Computed values

With rVV10, we obtain for OsS2I12 (space group C2/m) an atomic volume of 39.8 Å³ per atom. With r2SCAN+D3(BJ), we obtain for Fe8S4TeSe3 (space group I4mm) (+2.4% uniaxial strain along [100]) an atomic volume of 17.5 Å³ per atom. Calculations on MoZrN$_2$ (space group P-6, No. 174) with rev-vdW-DF2 yield an atomic volume of 11.7 Å³ per atom. With r2SCAN, we obtain for Cu$_5$PtCo (space group R3m, No. 160) (under biaxial strain of +2.4% in the (0001) plane) an atomic volume of 12.5 Å³ per atom. In experiments on HfLi2F6 (P-31m) at ambient pressure, the volume is 11.06 Å³/atom (293 K, diffraction). With PET-OMAD-S (machine-learned potential), we obtain for HfLi$_2$F$_6$ (space group P-31m, No. 162) (at 9 GPa) an atomic volume of 9.8 Å³ per atom. Measurements on C6Cl4O2 (P21/c) at ambient pressure find a volume of 16.71 Å³/atom (123 K, diffraction). Calculations on chloranil (C$_6$Cl$_4$O$_2$) (at 1.5 GPa) with SevenNet-l3i5+D3(BJ) (machine-learned potential) yield an atomic volume of 15.3 Å³ per atom. With r2SCAN+rVV10, we obtain for indium beta-alumina (Al$_{11}$InO$_{17}$) an atomic volume of 10.6 Å³ per atom. With BLYP, we obtain for InAgAuCo (space group F-43m, No. 216) (remark: not the ground state) an atomic volume of 18.4 Å³ per atom. Calculations on InPd$_3$ (space group Pm-3m, No. 221) with PBEsol yield an atomic volume of 15.7 Å³ per atom. Calculations on Cu$_5$U (space group F-43m, No. 216) with r2SCAN+SOC yield an atomic volume of 14.0 Å³ per atom. Calculations on TmMn2Ge2 (space group I4/mmm, tetragonal) (-1.5% biaxial strain in the (110) plane) with PBEsol yield an atomic volume of 15.7 Å³ per atom. Calculations on PbCuDy (space group P4$_2$22, No. 93) with PBEsol yield an atomic volume of 24.6 Å³ per atom. In experiments on SnPd3 (Pm-3m), the volume is 15.71 Å³/atom (diffraction). Calculations on SnPd$_3$ (space group Fm-3m, No. 225) with LAK yield an atomic volume of 17.3 Å³ per atom. Calculations on stannite SnZnAg$_2$S$_4$ (at 1.5 GPa) with HSE06 yield an atomic volume of 22.6 Å³ per atom. With EAM (force field), we obtain for Pt$_3$Pd$_2$Co$_4$Fe (space group Pmm2, No. 25) (at 15 GPa) an atomic volume of 12.2 Å³ per atom. Calculations on Mg6Co2Ag (space group P-3m1) with MACE-MPA-0 (machine-learned potential) yield an atomic volume of 17.4 Å³ per atom. In experiments on CdS (P63mc), the volume is 25.12 Å³/atom (diffraction). With HSE06, we obtain for hexagonal CdS an atomic volume of 25.6 Å³ per atom. Calculations on ordered Cs$_{0.4}$Na$_{0.2}$Li$_{0.4}$Br (space group P-1, No. 2) with r2SCAN yield an atomic volume of 33.9 Å³ per atom. Calculations on Cu$_2$Au$_9$Mn (space group P4/mmm, No. 123) (at 10 GPa) with PET-OMat-S (machine-learned potential) yield an atomic volume of 15.7 Å³ per atom. With HSE06, we obtain for CdBe$_4$Te$_5$ (space group P3m1, No. 156) an atomic volume of 24.6 Å³ per atom. Calculations on C2CuN2Se2 (space group C2/m) (at 0.5 GPa) with r2SCAN+D3(BJ) yield an atomic volume of 17.3 Å³ per atom. With rev-vdW-DF2, we obtain for CdGeMg$_2$O$_4$ (space group Pmm2, No. 25) an atomic volume of 14.1 Å³ per atom. Calculations on Ti$_2$InYO$_7$ (space group Imma, No. 74) with PET-OMat-S (machine-learned potential) yield an atomic volume of 11.8 Å³ per atom. With PET-OMat-S (machine-learned potential), we obtain for Ir$_6$CoRu (space group P4/mmm, No. 123) an atomic volume of 14.0 Å³ per atom. With PBEsol, we obtain for AlGaBSb$_3$ (space group Cm, No. 8) (P1 atomic arrangement with 57% mixed pairs) an atomic volume of 24.8 Å³ per atom. Calculations on Co$_2$Ir$_3$ (space group I4/mmm, No. 139) with r2SCAN yield an atomic volume of 13.0 Å³ per atom. Calculations on Li$_2$RbBrCl$_2$ (space group Immm, No. 71) (uniaxially strained by +1.6% along [010]) with HSE06 yield an atomic volume of 25.0 Å³ per atom. Calculations on Al8P5As3 (space group Pm) with r2SCAN yield an atomic volume of 21.4 Å³ per atom. In experiments on unstrained NbAs (I41md), the volume is 17.39 Å³/atom (diffraction). Calculations on NbAs (space group I4$_1$md, No. 109) (uniaxially strained by -1.5% along [110]) with HSE06 yield an atomic volume of 17.1 Å³ per atom. Calculations on La2RuFeSi4 (space group Amm2) with r2SCAN yield an atomic volume of 18.6 Å³ per atom. With PBEsol, we obtain for Bi$_2$S$_3$O$_{10}$ (space group C2/c, No. 15) an atomic volume of 13.7 Å³ per atom. With r2SCAN, we obtain for ordered Cs$_{0.6}$Na$_{0.4}$Cl$_{0.6}$I$_{0.2}$Br$_{0.2}$ (space group I-4m2, No. 119) an atomic volume of 41.5 Å³ per atom.